Task: estimate the rMS-RPBEl result for Fe₂Ru₉Pd intermetallic in P4/mmm.
Answer: calculated band gap 0.00 eV

Task: estimate the HSE06 result for Zn3Hg3Se5Te in C2/m (on the lattice of Zn3Sn3Se5Te).
Answer: calculated band gap 0.00 eV

Task: estimate the HSE12 result for MgPb₃S₃Se in R3m.
Answer: calculated band gap 0.87 eV

As measured, unstrained Mo2Ga2C (P63/mmc) has a band gap of 0 eV (metallic, no gap).
Task: estimate the LDA result for Mo2Ga2C in P63/mmc (+1.6% uniaxial strain along [0001]).
Answer: calculated band gap 0.00 eV

Task: estimate the r2SCAN+D3(BJ) result for CH₄N₂O in P2₁2₁2 (under 1 GPa).
Answer: calculated band gap 5.97 eV

Task: estimate the r2SCAN result for NaP₃O₈ in C2/m (uniaxially strained by -3% along [001]).
Answer: calculated band gap 5.41 eV

Q: What does LDA give for AlAsO₄ in C222₁?
A: The calculated band gap is 3.99 eV.

Task: estimate the r2SCAN result for SrPdCoAl₅ intermetallic in Imm2.
Answer: calculated band gap 0.00 eV

Q: What does LC-ωPBE give for Zn₈SSe₂Te₅ in Pmm2 (remark: doubtful: differences from other cells or methods may come from unequal k-meshes, smearings or other settings)?
A: The calculated band gap is 6.15 eV.

Q: What does DD-RSH-CAM give for the calcium titanium tin oxide Ca₂Ti₂SnO₈ in C2/m (uniaxially strained by -1.5% along [001])?
A: The calculated band gap is 6.51 eV.

Q: What does HISS+SOC give for LaYSbBi in R3m (uniaxially strained by +1% along [112̄0])?
A: The calculated band gap is 0.00 eV.

Task: estimate the HSE06 result for Co₄CuAl₅ intermetallic in P4/mmm.
Answer: calculated band gap 0.00 eV

Task: estimate the PBEsol+DMFT result for the magnesium nickel oxide MgNiO₂ in Pmmm.
Answer: calculated band gap 4.75 eV

Q: What does HSE06+D3 give for C₁₀H₁₂P₂O₄ in P1̄?
A: The calculated band gap is 4.90 eV.

In experiments on Al0.25Ga0.25In0.5P (alloy, F-43m), the band gap is 2.25 eV (disordered alloy, at direct-indirect crossover composition).
Task: estimate the B3PW91 result for In2GaAlP4 in P3m1.
Answer: calculated band gap 1.96 eV

Task: estimate the BEEF-vdW result for Ge₃SeTe₂ in Pmmn (uniaxially strained by -2.4% along [100]).
Answer: calculated band gap 0.40 eV

Q: What does HSE06 give for BeMg₄Se₃Te₂ in Imm2?
A: The calculated band gap is 2.80 eV.

Task: estimate the PBEsol result for Ti2FeAuCo2Al2 in P-4m2 (+1.5% biaxial strain in the (001) plane).
Answer: calculated band gap 0.00 eV

Q: What does r2SCAN give for MgAu₅Sn intermetallic in P4/mmm?
A: The calculated band gap is 0.00 eV.

Q: What does r2SCAN+rVV10 give for the cobalt platinum zirconium silicide CoPtZrSi₂ in F222?
A: The calculated band gap is 0.00 eV.

Q: What does r2SCAN0 give for the sodium gallium hydride Na₂GaH₅ in P4/mmm (lattice fixed to that of Na₂AlH₅)?
A: The calculated band gap is 2.34 eV.

Q: What does M06-SX give for MgCu2SiTe3S in Pc?
A: The calculated band gap is 1.92 eV.

Q: What does r2SCAN give for W₃Ti₂Si₂C₇ in R3m (uniaxially strained by -1% along [0001])?
A: The calculated band gap is 0.00 eV.

Task: estimate the WC result for Ga₂PSb in P3m1.
Answer: calculated band gap 0.00 eV

Task: estimate the r2SCAN+D3(BJ) result for Pb₂Zn₂S₃Te in Amm2.
Answer: calculated band gap 0.66 eV

Q: What does r2SCAN give for BAlN₂ in Pca2₁ (+3% (001) biaxial strain)?
A: The calculated band gap is 4.74 eV.

Q: What does HSE06 give for the indium copper antimonide InCu₂Sb in P4/mmm?
A: The calculated band gap is 0.00 eV.

Task: estimate the HSE06 result for HfSn₃S₇Se in R3m.
Answer: calculated band gap 1.47 eV

Q: What does HSE06 give for the copper aluminum fluoride Cu₂AlF₅ in Immm?
A: The calculated band gap is 2.38 eV.

Task: estimate the LDA result for C7H11NO4 in P21 (at 4 GPa).
Answer: calculated band gap 4.16 eV

Q: What does GW (G0W0 from PBEsol) give for the barium gallium niobium oxide Ba₂GaNbO₆ in P4/mmm (uniaxially strained by -1.6% along [100])?
A: The calculated band gap is 2.36 eV.

Measurements on P (black phosphorus (orthorhombic), Cmce) find a band gap of 0.33 eV (4.4 K, scanning tunneling spectroscopy).
Task: estimate the r2SCAN+rVV10 result for A7 P in R-3m.
Answer: calculated band gap 0.00 eV